Simulation summary

| compound | symmetry | case | theory | V/N [Å³ per atom] | experiment |
|---|---|---|---|---|---|
| VSnS4 | P-3m1 | -1% uniaxial strain along [1-100] | LDA | 18.7 | - |
| orthorhombic GeNi₃PdSi | Pmma | under an applied pressure of 4.5 GPa | PET-OMat-S (machine-learned potential) | 12.2 | - |
| ScSn3Si4 | Pm-3m | -0.75% biaxial strain in the (001) plane | GFN1-xTB (tight binding) | 17.6 | - |
| tetragonal MoS₅V | I4mm | under an applied pressure of 2 GPa | PET-OMAD-S (machine-learned potential) | 28.2 | - |
| rhombohedral Hf₂N₅Ti₃ | R-3m | -1% [0001] uniaxial strain | PBEsol | 10.1 | - |
| orthorhombic Ag₇Ni | Cmmm | - | PBE | 16.9 | - |
| tetragonal Pb₂SSe | P4/nmm | - | PET-MAD-S 1.6 (machine-learned potential) | 28.2 | - |
| tetragonal CeRu₂Si₂ | I4/mmm | - | PBE | 17.2 | volume = 17.15 Å³/atom (diffraction) |